DFT results

A Mo_V center in Cr3Si-type V₃Pt (1 in 24) was studied in r2SCAN, where its density of states within about 0.4 eV of the Fermi level equals 1.152 states/eV per atom.
Within DD-PBE0, a Na_Sr center (4-fold site) in Hf1 O3 Sr1 (Cmcm) (25% Na) (remark: doubtful: the moment doesn't fit the electron count, so bands are partly filled on this k-mesh) is found to have a theoretical widest gap near the Fermi level of 5.172 eV, a theoretical gap between filled and empty levels of 0.000 eV, a net spin moment of the cell of 0.500 μB and a largest spin moment on one atom of 0.131 μB. In the lab, undoped Hf1 O3 Sr1 (cubic perovskite, Pm-3m) shows a band gap of 6.1 eV.
A Cu_Si center in thortveitite-type In₂Si₂O₇ (1 in 6) was studied in HISS (remark: doubtful), where its theoretical widest gap near the Fermi level equals 2.242 eV.
Within PBEsol, NaHClBr (Cm) is found to have an electron effective mass of 0.40 m_e.
Within PBEsol, an Alᵢ⁰ center in Ag1 Al5 (P3m1) (48-atom cell, Al-rich) (remark: doubtful: the cell, or its vacuum, may be too small for this result) is found to have a formation energy of 2.2 eV.
Within HSE06, a Pb_Zr center (17-fold site) in Ga3 O1 Zr5 (P6₃/mcm) (1 in 20) (remark: doubtful: it includes the strain energy of another functional's geometry) is found to have a substitution energy of 2.4 eV.
A 2D slab of ordered SnS₁.₆Se₀.₄ (C2/m) (1 layer) was studied in r2SCAN+D3(BJ), where its theoretical band gap equals 1.3 eV. Experimentally, bulk SnS1.6Se0.4 (alloy, P-3m1) has an optical gap of 1.9 eV (300 K, piezoreflectance).
Within HSE06, the (100) surface of BaIr2BAs (I4mm) (9.9 Å film) is found to have a density of states within about 0.2 eV of the Fermi level of 0.287 states/eV per atom.
Within PBEsol, Au2 Ba1 Mg1 Zn1 (I4̄m2) is found to have a density of states within about 0.2 eV of the Fermi level of 0.431 states/eV per atom, a shear modulus (Hill average) of 19.57 GPa, a Young's modulus (Hill average) of 52.85 GPa, an elastic constant C11 of 78.08 GPa, an elastic constant C12 of 45.58 GPa and an elastic constant C13 of 50.71 GPa.
Within optB86b-vdW, a (1 1 0)-oriented surface of L10 TaIr (10.1 Å film) is found to have a theoretical band gap of 0.0 eV.
An Al_Ga center (site 1 of 3) in Ga5 In1 P6 (Pmm2) (3.33% Al) was studied in DD-PBE0+SOC (remark: doubtful: differences from other cells or methods may come from unequal k-meshes, smearings or other settings), where its theoretical widest gap near the Fermi level equals 2.028 eV and its theoretical gap between filled and empty levels equals 2.028 eV.
Within r2SCAN, an In_Pd⁰ center in Ge1 In1 Pd4 Pt1 (P4/mmm) (28-atom cell) is found to have a largest shift of a host atom of 0.171 Å.